Calculated properties

Formula & Space group & Case & Functional & Result & observed \\
\hline
cubic potassium metatantalate & - & - & DFT-PBEsol & computed smallest direct gap 2.706 eV & smallest direct gap = 4.15 eV (295 K, spectroscopic ellipsometry) \\
Hg2Zn4S3Se3 & P3m1 & - & TASK & computed smallest direct gap 1.585 eV & - \\
C10H12N2Se4 & P-1, #2 & - & DD-r²SCANH & computed smallest direct gap 4.447 eV & - \\
C18H12F4 & P-1, #2 & -1% strain applied along the [010] axis & DFT (LDA) & computed smallest direct gap 1.627 eV & - \\
magnesium cadmium zinc oxide Mg2CdZn4O7 & R3m, #160 & - & r²SCAN+rVV10 & computed smallest direct gap 0.890 eV & - \\
barium strontium gold oxide BaSrAu2O8 & P1, #1 & - & MN15 & computed smallest direct gap 3.991 eV & - \\
Al4As4GaP & R3m, #160 & sheared by +2.25% between the [1-100] and [11-20] axes & WC & computed smallest direct gap 1.371 eV & - \\
Rb8AgAuBr6 & Immm & on the lattice of Cs8AgAuBr6 & DFT-PBEsol & computed smallest direct gap 2.253 eV & - \\
CN2O2Y2 & P6_3/mmc, #194 & - & DD-r²SCANH & computed smallest direct gap 6.062 eV & - \\
Ga2Al4N3P3 & Cm & +1% biaxial strain in the (100) plane & DFT-HSE06 & computed smallest direct gap 1.277 eV; energy relative to the unstrained cell 2.471 meV/atom; mean in-plane stress, positive in tension 2.577 GPa & - \\
Al15La3O37Si5 & Cc, #9 & - & HISS & computed smallest direct gap 7.209 eV & - \\
Ag2Cd2LaSb4Sc & P3m1, #156 & - & DFT-HSE06 & computed smallest direct gap 0.920 eV & - \\